According to revPBE, zinc-blende GaN has a longitudinal acoustic velocity (polycrystalline average) of 7.323 km/s, a polycrystalline transverse sound velocity of 4.119 km/s and a ΘD (elastic) of 590.3 K. Experimentally, GaN (P63mc) has a transverse speed of sound of 4.444 km/s (single crystal, average of measured single-crystal elastic constants). Experimentally, GaN (wurtzite, P63mc) has a longitudinal speed of sound of 8 km/s and a Debye temperature of 600 K.

According to PBEsol, Cs2MnHgF6 (space group Fm-3m) (remark: doubtful) has a longitudinal acoustic velocity (polycrystalline average) of 2.275 km/s, a polycrystalline transverse sound velocity of 1.075 km/s and a ΘD (elastic) of 132.1 K.

At the PBE level, antiperovskite Ca3PbO (space group Pm-3m) (remark: doubtful) shows a longitudinal acoustic velocity (polycrystalline average) of 4.674 km/s, a polycrystalline transverse sound velocity of 2.921 km/s and a ΘD (elastic) of 336.2 K.

At the SevenNet-l3i5 (machine-learned potential) level, B4PN3 (space group P-43m) shows a longitudinal acoustic velocity (polycrystalline average) of 13.57 km/s, a polycrystalline transverse sound velocity of 7.564 km/s and a ΘD (elastic) of 1308 K.

According to LDA, L10 AgPd (space group P4/mmm) has a longitudinal acoustic velocity (polycrystalline average) of 4.565 km/s, a polycrystalline transverse sound velocity of 2.094 km/s and a ΘD (elastic) of 284.5 K.

At the SevenNet-0 (machine-learned potential) level, antiperovskite Ca3SnO (space group Pm-3m) shows a longitudinal acoustic velocity (polycrystalline average) of 5.026 km/s, a polycrystalline transverse sound velocity of 2.861 km/s and a ΘD (elastic) of 334.4 K.

At the PBE+D4 level, AlSb (space group F-43m) shows a longitudinal acoustic velocity (polycrystalline average) of 4.709 km/s, a polycrystalline transverse sound velocity of 2.628 km/s and a ΘD (elastic) of 283.1 K. When it is measured, the longitudinal speed of sound is 4.91 km/s, the transverse speed of sound is 2.84 km/s and the Debye temperature is 295 K (sphalerite, 300 K).

At the PBEsol level, γ-CuBr shows a longitudinal acoustic velocity (polycrystalline average) of 3.623 km/s, a polycrystalline transverse sound velocity of 1.526 km/s and a ΘD (elastic) of 184.0 K. Experimentally, CuBr (F-43m) has a longitudinal speed of sound of 3.33 km/s (single crystal, low temperature, resonant Brillouin scattering) and a Debye temperature of 207 K (300 K).